Ba3Mg4Au4 (Immm, orthorhombic), neutral B interstitial, supercell of 33 atoms; HSE; average DOS within approximately ±0.4 eV of the Fermi level: 0.476 states/eV per atom
MgLa4Zn (P4/mmm); HISS; average DOS within approximately ±0.4 eV of the Fermi level: 0.967 states/eV per atom
D019 Fe3Ge (10-11) surface (P6_3/mmc, hexagonal), t_film = 12.0 Å; optPBE-vdW; workfunction: 4.49 eV
CdInSbS (R3m); GGA-PBEsol; atomic volume: 29.8 Å^3/atom
BaLaAu4 (P6/mmm); r²SCAN+SOC; calculated bandgap energy: 0.00 eV
Ir2RhCo4Ni (P4/mmm, tetragonal), neutral Ir vacancy (next to 8 Co and 4 Ni), pure-element reservoirs, 32-atom supercell; GGA-PBEsol; E_form: 2.07 eV
LaLuO3 (11-20) surface (P6_3/mmc, hexagonal), t_film = 5.7 Å; r²SCAN; calculated bandgap energy: 2.85 eV; vs observed: LaLuO3 (Pnma): optical gap 5.6 eV (at an unstated temperature, on a single crystal)
MnPt7Ge2Bi2 (I4/mmm, tetragonal), neutral Mn on the Ge site, pure-element reservoirs, 24-atom supercell; MACE-MPA-0 (machine-learned potential); E_form: 1.59 eV